DFT results

crystal & symmetry & method & remark & volume [Å³ per atom] & experiment \\
\hline
MgLaSi2 & I41/amd, no. 141 & DFT (PBEsol) & - & 21 & - \\
Sr2LaIr6Si6 & Fmmm & DFT (PBEsol) & doubtful: it relaxed to a cell whose proportions differ from the given one's by over 8% & 17 & - \\
Ca4Zn3Cd & Fmmm, no. 69 & r2SCAN meta-GGA & - & 25 & - \\
Nb3Rh7 & C2/m, no. 12 & r2SCAN meta-GGA & - & 15 & - \\
Sc3MnNi6Cu6 & R3, no. 146 & DFT (PBEsol) & - & 13 & - \\
NaAsS2 & C2/c, no. 15 & MACE-MPA-0 (machine-learned potential) & - & 23 & NaAsS2 (P21/c): volume 23.13 Å³/atom (diffraction) \\
Zr2CrN3 & Immm, no. 71 & DFT (PBEsol) & - & 11 & - \\
CsTeSe3 & P21/c, no. 14 & r2SCAN meta-GGA & - & 35 & - \\